* MnFeNi2 (C2/m), -1% uniaxial strain along [100]: AM05 (remark: not the ground state) density of states N(E) averaged over approximately E<sub>F</sub> ± 0.2 eV 1.587 states/eV per atom, average band velocity magnitude at E<sub>F</sub> 2.102 10⁵ m/s, spin polarisation near the Fermi level 8.62 %, highest spin magnetic moment among all atomic sites 2.143 μB
* titanium ditelluride, nanosheet: LDA density of states N(E) averaged over approximately E<sub>F</sub> ± 0.2 eV 0.496 states/eV per atom
* ReSSe (P-6m2): r2SCAN density of states N(E) averaged over approximately E<sub>F</sub> ± 0.2 eV 0.808 states/eV per atom
* Ti<sub>5</sub>CN<sub>4</sub> (I4/m, #87), +0.8% biaxial strain in the (001) plane: r2SCAN density of states N(E) averaged over approximately E<sub>F</sub> ± 0.2 eV 0.389 states/eV per atom, E<sub>strained</sub> − E<sub>unstrained</sub> 2.077 meV per atom, mean in-plane stress σ<sub>∥</sub> (positive = tensile) 4.697 GPa
* Ta<sub>3</sub>Nb<sub>3</sub>Pb<sub>2</sub> (Pmm2, #25): PBEsol density of states N(E) averaged over approximately E<sub>F</sub> ± 0.2 eV 1.195 states/eV per atom
* YNi<sub>2</sub>Ge<sub>2</sub> (I4/mmm, #139): PBEsol density of states N(E) averaged over approximately E<sub>F</sub> ± 0.2 eV 0.677 states/eV per atom
* CeAgCuGe<sub>2</sub> (I-4m2, #119): PBEsol (remark: doubtful) density of states N(E) averaged over approximately E<sub>F</sub> ± 0.2 eV 1.386 states/eV per atom, spin polarisation near the Fermi level 76.79 %
* LaPt2Si2 (P4/nmm): r2SCAN density of states N(E) averaged over approximately E<sub>F</sub> ± 0.2 eV 0.468 states/eV per atom
* TaSnSe<sub>4</sub> (P-3m1, #164), +3% biaxial strain in the (0001) plane: PBE+D3(BJ) density of states N(E) averaged over approximately E<sub>F</sub> ± 0.2 eV 0.395 states/eV per atom, E<sub>strained</sub> − E<sub>unstrained</sub> 17.63 meV per atom, mean in-plane stress σ<sub>∥</sub> (positive = tensile) 3.880 GPa
* WReSe4 (P-6m2), at 6 GPa: r2SCAN+rVV10 density of states N(E) averaged over approximately E<sub>F</sub> ± 0.2 eV 0.534 states/eV per atom
* Nb<sub>3</sub>Ga<sub>2</sub> (P4/mbm, #127), on the lattice of Zr3Ga2: PBEsol density of states N(E) averaged over approximately E<sub>F</sub> ± 0.2 eV 0.479 states/eV per atom
* BaZrPI (R3m), -2.4% biaxial strain in the (10-10) plane: PBE (remark: doubtful) density of states N(E) averaged over approximately E<sub>F</sub> ± 0.2 eV 0.322 states/eV per atom
* Cu3Ge (Pm-3m): revTPSS density of states N(E) averaged over approximately E<sub>F</sub> ± 0.2 eV 0.326 states/eV per atom, average band velocity magnitude at E<sub>F</sub> 9.686 10⁵ m/s
* VNbTi2Si4 (Pmmm), at 2.5 GPa: PBE density of states N(E) averaged over approximately E<sub>F</sub> ± 0.2 eV 0.621 states/eV per atom
* cubic rhenium trioxide, +0.5% biaxial strain in the (110) plane: PW91 (remark: doubtful) density of states N(E) averaged over approximately E<sub>F</sub> ± 0.2 eV 0.224 states/eV per atom
* Zr5C3Si2 (R-3m), at 12 GPa: LDA (remark: doubtful: the average over energy may be far from the value at the Fermi level itself, and can even change the other way) density of states N(E) averaged over approximately E<sub>F</sub> ± 0.2 eV 0.276 states/eV per atom
* aluminum antimonide (I-4m2, #119): r2SCAN density of states N(E) averaged over approximately E<sub>F</sub> ± 0.2 eV 0.361 states/eV per atom, average band velocity magnitude at E<sub>F</sub> 12.07 10⁵ m/s, energy relative to zinc blende 370.1 meV per atom
* TaVS<sub>5</sub> (I4mm, #107): rev-vdW-DF2 density of states N(E) averaged over approximately E<sub>F</sub> ± 0.2 eV 0.586 states/eV per atom
* rock-salt indium(III) antimonide: r2SCAN density of states N(E) averaged over approximately E<sub>F</sub> ± 0.2 eV 0.611 states/eV per atom, average band velocity magnitude at E<sub>F</sub> 9.804 10⁵ m/s
* ScRuNi<sub>2</sub>O<sub>6</sub> (R3, #146): PBE (remark: not the ground state) density of states N(E) averaged over approximately E<sub>F</sub> ± 0.2 eV 0.753 states/eV per atom, spin polarisation near the Fermi level -3.76 %, highest spin magnetic moment among all atomic sites 1.310 μB
* MoReS4, sheet: optB88-vdW density of states N(E) averaged over approximately E<sub>F</sub> ± 0.2 eV 0.557 states/eV per atom
* ScVPSb (P63mc), at 10 GPa: PBE (remark: doubtful) density of states N(E) averaged over approximately E<sub>F</sub> ± 0.2 eV 0.274 states/eV per atom
* WTiS<sub>2</sub>Se<sub>2</sub> (P3m1, #156): GFN1-xTB (tight binding) (remark: doubtful: it relaxed to a cell whose proportions differ from the given one's by over 8%) density of states N(E) averaged over approximately E<sub>F</sub> ± 0.2 eV 0.294 states/eV per atom
* WPtNi (Imm2, #44), +1.2% shear strain between [001] and [100]: PBEsol density of states N(E) averaged over approximately E<sub>F</sub> ± 0.2 eV 0.580 states/eV per atom, average band velocity magnitude at E<sub>F</sub> 4.577 10⁵ m/s, E<sub>strained</sub> − E<sub>unstrained</sub> 0.504 meV per atom, τ 0.984 GPa
* alpha-cobalt (P6<sub>3</sub>/mmc, #194), +3.6% biaxial strain in the (0001) plane, other dimensions held: PBEsol density of states N(E) averaged over approximately E<sub>F</sub> ± 0.2 eV 0.903 states/eV per atom, spin polarisation near the Fermi level -64.74 %, highest spin magnetic moment among all atomic sites 1.636 μB, E<sub>strained</sub> − E<sub>unstrained</sub> 43.41 meV per atom, mean in-plane stress σ<sub>∥</sub> (positive = tensile) 17.38 GPa; vs experiment: unstrained Co (P63/mmc): ordered moment = 1.71 μB (powder, for Co)
* osmium monosilicide (Pm-3m, #221), +1.5% shear strain between [110] and [001]: optB88-vdW (remark: doubtful) density of states N(E) averaged over approximately E<sub>F</sub> ± 0.2 eV 0.148 states/eV per atom
* InGaAl₂Se₆ (R3): PBE (remark: doubtful) density of states N(E) averaged over approximately E<sub>F</sub> ± 0.2 eV 0.012 states/eV per atom
* RbAgF<sub>3</sub> (I4/mcm, #140), on the lattice of CsAgF3: optB88-vdW density of states N(E) averaged over approximately E<sub>F</sub> ± 0.2 eV 0.230 states/eV per atom
* NiCuAl2 (P4mm), on the lattice of PtCuAl2: LDA density of states N(E) averaged over approximately E<sub>F</sub> ± 0.2 eV 0.457 states/eV per atom, average band velocity magnitude at E<sub>F</sub> 6.553 10⁵ m/s
* C54-titanium disilicide, -3% biaxial strain in the (010) plane: optB86b-vdW density of states N(E) averaged over approximately E<sub>F</sub> ± 0.2 eV 0.356 states/eV per atom
* CsTiOSe (Pmm2): LDA (remark: doubtful) density of states N(E) averaged over approximately E<sub>F</sub> ± 0.2 eV 0.693 states/eV per atom, spin polarisation near the Fermi level 35.75 %
* VHfCN (P4/mmm, #123): revPBE density of states N(E) averaged over approximately E<sub>F</sub> ± 0.2 eV 0.624 states/eV per atom, average band velocity magnitude at E<sub>F</sub> 4.347 10⁵ m/s, spin polarisation near the Fermi level 10.33 %